Calculated properties

[r²SCAN] Cd1 Lu2 S4 (space group Fd-3m, cubic), +1.6% biaxial strain parallel to (001): cell volume per atom = 25 Å³/atom; vs measured: unstrained Cd1 Lu2 S4 (Fd-3m): volume 23.41 Å³/atom (diffraction)
[PBEsol] Au1 Cu1 Sn2 (space group P-3m1, trigonal), +3% biaxial strain parallel to (10-10): cell volume per atom = 21 Å³/atom
[SevenNet-l3i5 (machine-learned potential)] CaCdMo2O8 (space group I-4): cell volume per atom = 13 Å³/atom
[WC] TiO2 (space group P42/nmc): cell volume per atom = 10 Å³/atom; vs measured: TiO2 (P42/mnm): volume 10.38 Å³/atom (diffraction)
[LDA] 2H delafossite copper gallium oxide: cell volume per atom = 11 Å³/atom; vs measured: CuGaO2 (R-3m): volume 11.32 Å³/atom (diffraction)
[PBEsol] D019 V3Sn (space group P63/mmc), at 8 GPa: cell volume per atom = 14 Å³/atom; vs measured: V3Sn (P63/mmc) at ambient pressure: volume 15.99 Å³/atom (diffraction)
[PBE] Hg8 S2 Se3 Te3 (space group Pm, monoclinic): cell volume per atom = 32 Å³/atom
[PBE] Rb2Mn3GeAs4 (space group C222): cell volume per atom = 25 Å³/atom